TlGaSe2 (I4/mcm): calculated and measured properties

Density: calculated: HSEsol 7.06 g/cm³; HSE06 6.65 g/cm³; HSE06+D3 7.23 g/cm³; r2SCAN+rVV10 6.94 g/cm³; PBE 6.49 g/cm³; r2SCANh 6.74 g/cm³; PBEsol 7.1 g/cm³; LDA 7.391 g/cm³; r²SCAN 6.72 g/cm³ | measured: 6.72 g/cm³ (TlSe type, high-pressure form II, directly measured density)
Lattice constant c: calculated: PBE 6.531 Å; PBEsol 6.391 Å; LDA 6.314 Å; r²SCAN 6.456 Å | measured: 6.417 Å (TlSe type, high-pressure form II, X-ray diffraction)
Lattice constant a: calculated: PBE 8.224 Å; r²SCAN 8.131 Å; PBEsol 7.952 Å; LDA 7.825 Å | measured: 8.053 Å
Volume: calculated: LDA 24.19 Å³/atom; revTPSS 25.85 Å³/atom; HSEsol 25.42 Å³/atom; HSE06 26.88 Å³/atom; PET-OMAD-S (machine-learned potential) 25.31 Å³/atom; vdW-DF2 30.37 Å³/atom; MACE-MPA-0 (machine-learned potential) 28 Å³/atom; HSE06+D3 24.79 Å³/atom; PBEsol 25.26 Å³/atom; r²SCAN 26.69 Å³/atom; PBE 27.61 Å³/atom; PET-OMat-S (machine-learned potential) 27.65 Å³/atom; PET-MAD-S 1.6 (machine-learned potential) 26.64 Å³/atom; MS0 27.02 Å³/atom | measured: 26.01 Å³/atom (diffraction)